Computed values

SrPb4Se5 (I4/m), temperature: 600, bands: hse06, carriers: electrons, doping: 19 by perturbation theory (r2SCAN) -> ε_inf specified in the AMSET settings 12.9
Ag2CdSnTe4 (Pc) by hybrid DFT (HSE06) -> calculated direct band gap 0.85 eV
Nd2YIn3O9 (P6_3cm) by r2SCAN+rVV10 -> formation energy -2.84 eV/atom
rutile SnO2 (P42/mnm) by DFT (r2SCAN) -> cell volume per atom 12.1 Å³/atom; vs experiment: volume = 11.92 Å³/atom (diffraction)
Mg2SeS (Pna21) by DD-r2SCANH with spin-orbit coupling -> calculated E_gap 5.01 eV
ordered FeSe1.5S0.5 (Pc) by G₀W₀@r2SCAN -> fast impact-ionisation onset E_onset (electrons, G0W0) 2.3 eV, G0W0 onset of fast hole-initiated impact ionisation 2.8 eV, G0W0 electron lifetime at 15 eV above the CBM 0.52 fs, calculated G0W0 quasiparticle gap used in the ionisation rate calculation 1.00 eV
AgMgBeAlTe4 (I-4) by hybrid DFT (HSE06) -> formation energy -0.62 eV/atom
LiNiGa2 (Fm-3m) by DFT (r2SCAN) -> bulk modulus B 108 GPa